First-principles data

Q: What does RPBE give for the (111) face of Au1 Bi1 Pd2 [Fm-3m, No. 225]?
A: The surface energy per unit area is 0.62 J m-2.

In the lab, Ge1 Li2 Pb1 S4 (I-42m) shows a band gap of 2.41 eV.
Q: What does hybrid DFT (HSE06) give for Ge1 Li2 Pb1 S4 [I-42m, No. 121]?
A: The theoretical direct gap E_g^dir is 3.10 eV and the theoretical band gap including spin-orbit coupling is 2.16 eV.

Task: estimate the the study of a defect in HSE06 (with r2SCAN+rVV10's lattice and size correction) result for a substitutional silicon impurity at the bismuth site (Si_Bi) in Bi2 Te3 [R-3m, No. 166].
Answer: E_C − E_D (HSE06) 0.57 eV, acceptor transition level of the defect above the valence band maximum (HSE06) 0.30 eV and HSE06 depth of the defect's deepest level from the nearer band edge 0.30 eV

Q: What does PET-MAD give for the (100) face of Fe3 Mo6 N2 Ni1 [P21, No. 4]?
A: The adsorption energy of intact NH3 from a machine-learned potential, with geometries optimized by the same potential is -1.23 eV.